Calculated properties

formula  space group  system  measured  theory  remark  highest optical phonon frequency at Γ [cm^-1]
orthorhombic scandium aluminum nitride (Sc$_2$AlN$_3$)  Immm, orthorhombic  -3% biaxial strain in the (001) plane  -  r2SCAN  without LO-TO splitting  667
cubic Fe-Pd compound FePd  Pm$\bar{3}$m, cubic  -  -  EAM (force field)  not the ground state; without LO-TO splitting  226
hexagonal molybdenum zirconium sulfide (Mo$_3$ZrS$_8$)  P$\bar{6}$m2, hexagonal  -  -  GFN1-xTB (tight binding)  doubtful: it relaxed to a cell whose proportions differ from the given one's by over 8%; without LO-TO splitting  390
B20 CoSi  -  +1% biaxial strain in the (111) plane  unstrained CoSi (B20 cubic, P213): highest zone-centre phonon = 423.4 cm⁻¹ (single crystal, 40 K, inelastic neutron scattering)  PET-MAD-S 1.6 (machine-learned potential)  without LO-TO splitting  434
tetragonal AgO$_4$I  I$\bar{4}$2m, tetragonal  -1% biaxial strain in the (001) plane  -  MACE-MPA-0+D3(BJ) (machine-learned potential)  doubtful: it relaxed to a cell whose proportions differ from the given one's by over 8%; without LO-TO splitting  744
hexagonal Mo-Pb compound MoPb$_2$  P6$_2$22, hexagonal  -  -  r2SCAN  without LO-TO splitting  155
layered LiCoO2  R-3m  -  highest zone-centre phonon = 595 cm⁻¹ (rhombohedral layered, Raman spectroscopy)  PBE  without LO-TO splitting  569
TaNbN2  Imm2  -  -  SevenNet-0+D3(BJ) (machine-learned potential)  without LO-TO splitting  563